Computed values

Se4 Ta1 W1, vanadium incorporated on the Ta sublattice in a sheet, 1/6 substitution; PBE; substitution energy 0.38 eV
zinc-blende GaP (space group F-43m), (110) surface, 21.1 Å film; PBE+D3; ionization potential 5.33 eV [observed: ionisation energy = 6.01 eV ((110) face)]
C3 Mo1 W2 (space group Cm); PBE; density of states within about 0.4 eV of the Fermi level 0.181 states/eV per atom
C2 Li1 Na1 (space group Imm2), (100) facet, 6.1 Å slab; PBEsol (remark: doubtful: it includes the strain energy of another functional's geometry); surface energy 0.36 J/m2
Cd2 Pb1 Se1 Te2 (space group Cm); r²SCAN; mean distance from Cd to its 4 nearest neighbours 2.819 Å
ZrTi3B8 (space group P6/mmm); PBE; volume 9.0 Å³/atom
As5 Ga6 P1 (space group P3m1), neutral As monovacancy (site 2 of 5), periodic cell with 36 atoms; PBEsol; mean outward shift of the defect site's first shell of neighbours -0.282 Å; largest shift of a host atom 0.367 Å
rock-salt LaTe (space group Fm-3m), (110) surface, 11.3 Å film; PBEsol; calculated band gap 0.00 eV [observed: bulk LaTe (NaCl type, Fm-3m): band gap = 0 eV (a metal, no gap)]